Simulation summary

Within DFT (LDA), Pb3Ge2Si (space group P3m1) is found to have a density of states within about 0.2 eV of the Fermi level of 0.088 states/eV per atom.
Within GW (G0W0@PBEsol), Pb2TiSnO6 (space group Pmm2) is found to have a calculated smallest direct gap of 3.714 eV.
Within DFT (LDA), ZrCd2 (space group Fd-3m) is found to have a density of states within about 0.2 eV of the Fermi level of 1.334 states/eV per atom.
Within DFT (PBE), CsKTeCl6 (space group F-43m) (uniaxially strained by +2% along [110]) (remark: doubtful) is found to have a mean distance to the nearest neighbour of 2.815 Å and a mean transverse strain of -0.508 %.
Ti3Hf2C2N3 (space group I4/mmm) ((001) plane strained biaxially by +1.6%) was studied in DFT (PBE), where its volume equals 11 Å³/atom.
In2PAs (space group P-4m2) (shear strain of +3.6% between the [110] and [001] directions) was studied in GFN1-xTB (tight binding), where its lowest optical phonon at the zone centre (negative if imaginary) equals 33.72 cm⁻¹.
Within DFT (LDA), Ga2AlSb3 (space group Imm2) (remark: doubtful: the gap is so narrow that the bands may be inverted) is found to have a hole mass (harmonic mean over directions) of 0.051 m_e.
Within optB86b-vdW, zincblende GaSb is found to have a Vickers hardness (empirical estimate) of 4.345 GPa, a longitudinal speed of sound in a polycrystal of 3.991 km/s, a transverse speed of sound in a polycrystal of 2.301 km/s and an elastic Debye temperature of 246.9 K. In the lab, it shows a microindentation hardness of 4.48 GPa, a longitudinal speed of sound of 4.3 km/s, a transverse speed of sound of 2.52 km/s and a Debye temperature of 265 K (bulk value).
Y3Sc2Al2N7 (space group R3m) (-1.5% biaxial strain in the (0001) plane) was studied in DFT (PBE), where its lattice constant a equals 3.202 Å, its lattice constant c equals 55.52 Å, its density equals 5.141 g/cm³, its mean distance to the nearest neighbour equals 2.247 Å, its shortest distance from Y to its first shell of neighbours equals 2.354 Å and its longest distance from Y to its first shell of neighbours equals 2.363 Å.
GeTiO4 (space group Cmmm) was studied in PET-OMAD-S (machine-learned potential), where its volume equals 10 Å³/atom.
Within DFT (PBE), Ta6AlSiC4 (space group P-6m2) is found to have an energy of formation of -0.6 eV/atom.
monoclinic NaOH (space group P21/m) (uniaxial strain ∥ [010]: +3%, transverse dimensions constant) was studied in DFT (PBEsol), where its energy relative to the unstrained cell equals 2.430 meV/atom and its uniaxial stress, positive in tension equals 2.467 GPa.
Within RPBE, Fe2PtPd (space group Pmmm) (cell parameters taken from Fe2PtNi) is found to have a net moment of 1.6 μB/atom.
Cd3Zn2S5 (space group I4/mmm) (on the lattice of Mg3Zn2S5) was studied in SevenNet-l3i5 (machine-learned potential) (remark: without LO-TO splitting), where its top optical phonon equals 299 cm-1.
WSeTe (space group P-6m2) ((0001) plane strained biaxially by +1%) was studied in PET-OMat-S+D3(BJ) (machine-learned potential), where its volume equals 22 Å³/atom.
A 2D sheet of BN was studied in hybrid DFT (HSE06), where its calculated band gap equals 5.6 eV.
luzonite-type Ga3AlAs4 (+2.4% biaxial strain in (001), no Poisson relaxation) was studied in HSE06+D3(BJ)-ATM, where its calculated band gap equals 1.2 eV. Measurements on Ga0.75Al0.25As (alloy, F-43m) find a band gap of 1.81 eV (film, 300 K, direct, reflectivity).
Within DFT (PBEsol), Ta2O5 (space group Pmmn) (uniaxially strained by +1.5% along [001]) (remark: doubtful) is found to have a hole mass (harmonic mean over directions) of 2.286 m_e.
Within DFT (PBEsol), Ga3NPAs (space group P3m1) is found to have a volume of 18 Å³/atom.
A 2D sheet of WMoTe4 was studied in DFT (r2SCAN), where its work function equals 4.7 eV.
Within DFT (PBE), IrCo2 (space group P3m1) (at 1.5 GPa) is found to have a lattice constant a of 2.639 Å, a lattice constant c of 12.26 Å, a density of 13.93 g/cm³, a mean distance to the nearest neighbour of 2.522 Å, a shortest distance from Ir to its first shell of neighbours of 2.583 Å and a longest distance from Ir to its first shell of neighbours of 2.639 Å.
Within DFT (LDA), Mg5Zn3Se6Te2 (space group P1) (P1-ordered, unlike-pair fraction 54%) is found to have an energy of formation of -0.9 eV/atom.
zincblende TaC was studied in DFT (PBEsol), where its density of states within about 0.2 eV of the Fermi level equals 0.360 states/eV per atom, its mean Fermi velocity equals 6.966 10⁵ m/s, its shear modulus (Hill average) equals 80.43 GPa, its Young's modulus (Hill average) equals 216.7 GPa, its elastic constant C11 equals 333.8 GPa and its elastic constant C12 equals 187.1 GPa. In the lab, TaC (Fm-3m) shows a shear modulus of 216 GPa (room-temperature experiment of Brown et al. 1966) and a Young's modulus of 560 GPa.
Within RPBE, Zr4TiN5 (space group R-3m) ((0001) plane strained biaxially by -0.5%) is found to have a density of states within about 0.2 eV of the Fermi level of 0.343 states/eV per atom.
Within DFT (PBEsol), W3MoGe3Si5 (space group P4mm) is found to have a lattice constant a of 3.239 Å, a lattice constant c of 15.94 Å, a density of 9.988 g/cm³, a mean distance to the nearest neighbour of 2.608 Å, a shortest distance from Si to its first shell of neighbours of 2.586 Å and a longest distance from Si to its first shell of neighbours of 2.721 Å.
Within Tersoff (force field), wurtzite GaN (space group P63mc) is found to have a volume of 11 Å³/atom. Measurements on it find a volume of 11.52 Å³/atom (diffraction).
Within PET-OMAD-S (machine-learned potential), NaLaHf2O6 (space group I-42m) (at 4 GPa) is found to have a volume of 13 Å³/atom.
Within MACE-MPA-0+D3(BJ) (machine-learned potential), ZrSe2 (space group P-3m1) (uniaxially strained by -2% along [1-100]) (remark: without LO-TO splitting) is found to have a top optical phonon of 231 cm-1.
LaYAl2O6 (space group I-42m) (uniaxially strained by -1.5% along [001]) was studied in DFT (r2SCAN), where its volume equals 10 Å³/atom.
Within DFT (PBEsol), GeGaSbSe4 (space group I-4m2) is found to have a density of 5.909 g/cm³, a mean distance to the nearest neighbour of 2.682 Å, a lattice constant a of 5.530 Å, a lattice constant c of 10.66 Å and a mean distance from the Ga site to its 6 nearest neighbours of 2.706 Å.
Within revPBE, MnGa2O4 (space group Fd-3m) (remark: doubtful: it includes the strain energy of another functional's geometry) is found to have an energy of formation of -1.7 eV/atom.
B2 MgY (space group Pm-3m) was studied in DFT (PBEsol), where its density of states within about 0.2 eV of the Fermi level equals 1.248 states/eV per atom, its mean Fermi velocity equals 2.860 10⁵ m/s, its Drude plasma energy (mean over directions) equals 3.784 eV and its resistivity times mean free path, ρλ (mean over directions) equals 11.22 10⁻¹⁶ Ω m².